* MgCdS2 [No. 156], -1% biaxial strain parallel to (10-10): r2SCAN meta-GGA m_e* 0.22 mₑ
* Ba2ZrS2Te2 [No. 139]: DFT (PBEsol) elastic stiffness constant C44 11.80 GPa, isotropic Poisson ratio (VRH) 0.293, longitudinal sound velocity v_l (polycrystalline) 3.911 km s⁻¹, polycrystalline shear wave velocity 2.115 km s⁻¹, θ_D from elastic constants 225.2 K
* Te2PtS6 [C2/m], +1.5% uniaxial strain along [010]: rev-vdW-DF2 calculated direct band gap 0.558 eV
* VPdAu [Pmmm], -2% uniaxial strain along [001]: OFR2 calculated bandgap 0.00 eV
* SnSc2Te4 [I-4m2]: HSEsol calculated direct band gap 0.994 eV
* SrAu2Ga2 [No. 70]: DFT (PBEsol) enthalpy of formation -0.51 eV per atom
* NiZnCl6 [No. 148]: r2SCAN meta-GGA directionally averaged hole effective mass (harmonic mean) 1.277 mₑ
* NpCu4Al8 [No. 139], +4.5% biaxial strain parallel to (001): PBEsol+SOC (remark: doubtful) D(E) averaged from about 0.4 eV below to about 0.4 eV above E_F 0.794 states/eV per atom, maximum site-projected spin moment 0.002 μ_B
* Al4SiGeS10 [No. 1]: PET-OMat-S (machine-learned potential) K_0 23 GPa
* ScHOSe [No. 36]: HSE06+D3 (remark: doubtful) m_e* 1.83 mₑ
* UNi2P2O10 [No. 2]: HISS calculated direct band gap 4.910 eV, directionally averaged hole effective mass (harmonic mean) 2.325 mₑ, maximum site-projected spin moment 1.755 μ_B
* PdNi5 [C2/m]: DFT (PBEsol) D(E) averaged from about 0.2 eV below to about 0.2 eV above E_F 1.665 states/eV per atom, spin polarization ratio near the Fermi energy -80.18 %, maximum site-projected spin moment 0.679 μ_B
* Al5BN5P [Cm]: PET-MAD-S 1.6 (machine-learned potential) (remark: without LO-TO splitting) highest-frequency Γ mode without LO–TO splitting 917 1/cm
* Li4RhO4 [No. 87]: DFT (PBEsol) modulus of rigidity (Hill average) 22.06 GPa, E_VRH 59.19 GPa, elastic stiffness constant C11 77.53 GPa, elastic stiffness constant C12 43.16 GPa, elastic stiffness constant C13 63.76 GPa, elastic stiffness constant C33 88.23 GPa
* VFe2Ni3 [No. 123], +1.6% biaxial strain parallel to (001): DFT (PBEsol) (remark: doubtful) energy difference ΔE with respect to the unstrained lattice 5.119 meV per atom
* Ga7Sb3As4 [No. 160]: MACE-MPA-0 (machine-learned potential) K_0 52 GPa
* Pr2PdZnO6 [R-3]: r2SCAN meta-GGA cell volume per atom 12.1 Å³ per atom
* BaCaRu2O6 [No. 156]: MS-B86bl calculated bandgap 0.00 eV
* Ag3SnF7 [No. 160]: HSE06 hybrid DFT calculated bandgap 2.61 eV
* C10H4F3NO2S [No. 14], under an applied pressure of 4 GPa: TASK (remark: doubtful) directionally averaged hole effective mass (harmonic mean) 4.361 mₑ
* GdZnGa [No. 194]: DFT (PBEsol) D(E) averaged from about 0.2 eV below to about 0.2 eV above E_F 0.498 states/eV per atom, spin polarization ratio near the Fermi energy -15.11 %, maximum site-projected spin moment 6.870 μ_B
* C9H8ClNO3 [No. 2], under an applied pressure of 6 GPa: TASK m_e* 2.73 mₑ
* Ti3RuZn2 [No. 123]: HSEsol D(E) averaged from about 0.2 eV below to about 0.2 eV above E_F 0.211 states/eV per atom
* Pt5InGe [P4/mmm], +1.5% biaxial strain in the (001) plane, other dimensions held: HSE06 hybrid DFT D(E) averaged from about 0.2 eV below to about 0.2 eV above E_F 0.354 states/eV per atom, energy difference ΔE with respect to the unstrained lattice 10.36 meV per atom, average in-plane stress (tensile positive) 6.505 GPa
* Sc2SbS [R-3m], on the lattice of Sc2BiS: DFT (PBEsol) D(E) averaged from about 0.2 eV below to about 0.2 eV above E_F 0.500 states/eV per atom, average electron speed at the Fermi level 4.530 10⁵ m/s, modulus of rigidity (Hill average) 45.90 GPa, E_VRH 114.6 GPa, elastic stiffness constant C11 126.1 GPa, elastic stiffness constant C12 37.09 GPa
* BaPdO3 [No. 186]: r2SCANh calculated bandgap 2.99 eV
* MoAs2 [No. 12]: r2SCAN meta-GGA cell volume per atom 17.0 Å³ per atom [expt.: MoAs2 (C2): volume 16.77 Å³/atom (diffraction)]
* Lu2ZnGe2 [No. 71]: DFT (PBEsol) minimum optical phonon frequency ω_min at the Γ point (imaginary modes negative) 73.20 1/cm
* TaTi2O6 [No. 149]: HSE06 hybrid DFT magnetization M 0.11 Bohr magnetons per atom
* C22H10Cl4N2 [No. 2], under an applied pressure of 2 GPa: DD-RSH-CAM calculated bandgap 2.82 eV
* Ba3CaLa2N4 [No. 6]: r2SCAN meta-GGA D(E) averaged from about 0.2 eV below to about 0.2 eV above E_F 0.315 states/eV per atom
* AgAu2PSe4 [I-42m]: HSE06 hybrid DFT calculated direct band gap 0.418 eV, directionally averaged hole effective mass (harmonic mean) 0.130 mₑ